Calculated properties

Formula  Space group  System  Functional  Remark  Result  measured
Co₂InBi₂  P2₁/m  -  PET-OMat-S (machine-learned potential)  -  volume 20.7 Å³ per atom  -
Cs₂AuBi  Cmcm  -3% biaxial strain in the (100) plane  MACE-MPA-0 (machine-learned potential)  -  E_strained − E_unstrained 6.937 meV/atom; average in-plane normal stress (+ tensile, − compressive) -0.830 GPa  -
BaGeAs₂O₈  C2/m  +1.6% biaxial strain in the (001) plane, other dimensions held  r2SCAN  -  E_onset (α = 10 μm⁻¹) 4.985 eV; R(589 nm) 8.607 %; index of refraction n for 589 nm light 1.830; imaginary part of the refractive index at 589 nm 0.000; index of refraction n for 193 nm light 2.090; imaginary part of the refractive index at 193 nm 0.464  -
Sr2MgBi2  Cmc21  -  PBEsol  -  directional harmonic mean hole mass ⟨1/m_h*⟩⁻¹ 0.148 m0  -
ScPt2Cu  P4/mmm  -  vdW-DF3-opt2  -  density of states N(E) averaged over approximately E_F ± 0.2 eV 0.171 states/eV per atom; mean magnitude of the group velocity on the Fermi surface 5.226 10⁵ m/s  -
Mg₅Y₃  I4/mmm  -  MACE-MPA-0 (machine-learned potential)  -  G_Hill 24.40 GPa; modulus of elasticity (Hill average) 61.35 GPa; elastic stiffness constant C11 83.67 GPa; elastic stiffness constant C12 6.66 GPa; elastic stiffness constant C13 35.63 GPa; elastic stiffness constant C33 56.16 GPa  -
PdNiAu₆  I4/mmm  -  PET-OMat-S (machine-learned potential)  -  elastic stiffness constant C44 40.13 GPa; Poisson's ratio (Voigt–Reuss–Hill average) 0.434; polycrystalline longitudinal sound velocity 3.191 km s⁻¹; aggregate shear-wave velocity V_S 1.090 km s⁻¹; Θ_D (elastic) 144.3 K  -
VNi₂Ge  P2₁/m  -  SevenNet-l3i5 (machine-learned potential)  -  frequency of the lowest Γ-point optical mode (negative values denote imaginary frequencies) 58.86 cm^-1  -
Hf₂MoCoIr₂Si₃  Amm2  -  MACE-MPA-0 (machine-learned potential)  -  G_Hill 96.33 GPa; modulus of elasticity (Hill average) 252.1 GPa; Poisson's ratio (Voigt–Reuss–Hill average) 0.309; polycrystalline longitudinal sound velocity 5.328 km s⁻¹; aggregate shear-wave velocity V_S 2.803 km s⁻¹; Θ_D (elastic) 380.5 K  -
Mn4FeIr3  I4/mmm  -  r2SCAN  -  aggregate shear-wave velocity V_S 2.732 km s⁻¹; Θ_D (elastic) 379.9 K  -
Al₅As₃Se₃  Pmm2  at 2 GPa  HSE06  -  theoretical smallest valence-to-conduction band gap at the same k-point 2.015 eV; directional harmonic mean hole mass ⟨1/m_h*⟩⁻¹ 0.885 m0  -
Si₄CSn₃  Cm  -  r2SCAN  -  cell parameter a 12.85 Å; unit-cell parameter b 3.939 Å; c lattice constant 6.970 Å; mass per unit volume 4.579 g/cm³; average nearest-neighbor distance ⟨d_NN⟩ 2.248 Å; lattice parameter β (conventional cell) 98.91 deg  -
CuIrI₆  C2/m  -  HSE06+D3(BJ)  -  theoretical band gap 0.00 eV  -
SrLaCuS₃  Cmcm  -1.6% uniaxial strain along [010]  PET-OMAD-S (machine-learned potential)  -  E_strained − E_unstrained 0.762 meV/atom; applied uniaxial stress (σ > 0 for tension) -0.670 GPa  -
Ag₂InSn  P2₁/m  -  r2SCAN  -  volume 21.8 Å³ per atom  -
TiPt₂S₂Se₄  P3m1  -  r2SCAN+rVV10  doubtful: it includes the strain energy of another functional's geometry  ΔH_f -0.77 eV per atom  -
Cs3MnCl5  I4/mcm  -  r2SCAN+rVV10  -  ΔH_f -2.17 eV per atom  -
BaCaBiBr  R-3m  -1.5% uniaxial strain along [1-100]  PET-OMAD-S (machine-learned potential)  -  E_strained − E_unstrained 0.591 meV/atom; applied uniaxial stress (σ > 0 for tension) -0.335 GPa  -
Fe₃As  Pm-3m  -  PBEsol  -  bulk modulus B 57 GPa  -
Ta₃Nb₂Fe  Cmmm  spins alternating (110) planes  r2SCAN  -  density of states N(E) averaged over approximately E_F ± 0.4 eV 1.020 states/eV per atom; highest spin magnetic moment among all atomic sites 1.984 Bohr magnetons; ΔE relative to the FM-initialized calculation -36.34 meV per Fe atom  -
Ti₃Ir₂NiIn₂Si  Amm2  Pm order with 30% unlike pairs  r2SCAN  doubtful: a label or description may not fit the structure that was computed  E − E(Amm2 ordering) 0.000 meV/atom  -
K2AgAuS2  P-6m2  -  PBEsol  doubtful: the cell is unstable against strain in DFT  bulk modulus B 40 GPa  -
Hf₄ZrTiN₄O₆  Cm  at 6 GPa  r2SCAN  -  maximum first-shell N–neighbour separation r_max 2.197 Å; relative volume variation -2.908 %  -
HfS₃ (hafnium trisulfide)  P2₁/m  -  SCAN0  -  theoretical smallest valence-to-conduction band gap at the same k-point 2.897 eV  HfS3 (monoclinic ZrSe3-type, P21/m): smallest direct gap 2.3 eV (nanostructure, UV-vis-NIR absorption)
InBr (indium(I) bromide)  Cmcm  -1.5% biaxial strain in the (010) plane  PET-OMAD-S+D3(BJ) (machine-learned potential)  -  frequency of the lowest Γ-point optical mode (negative values denote imaginary frequencies) 21.10 cm^-1  -
Ga₇As₆Sb  R3m  on the lattice of Ga7P6Sb  PBEsol  -  theoretical smallest valence-to-conduction band gap at the same k-point 0.169 eV  -
LiVS2  C2/m  -  LAK  -  density of states N(E) averaged over approximately E_F ± 0.4 eV 0.346 states/eV per atom; highest spin magnetic moment among all atomic sites 1.656 Bohr magnetons  -
C₈H₈N₂Se₂  C2/c  at 3 GPa  evGW0@PBEsol  -  theoretical band gap 2.07 eV  -
V₄AlSn  I422  -  r2SCAN  -  volume 15.6 Å³ per atom  -
Sc₅PSe₄  I4/m  -  r2SCAN-L  -  density of states N(E) averaged over approximately E_F ± 0.2 eV 0.509 states/eV per atom  -
Ni₄BGe  P4/mmm  on the lattice of Ni4BSi  r2SCAN  -  bulk modulus B 244 GPa  -
SiF₄ (tetrafluorosilane)  I-43m  -  LDA  -  bulk modulus B 17 GPa  -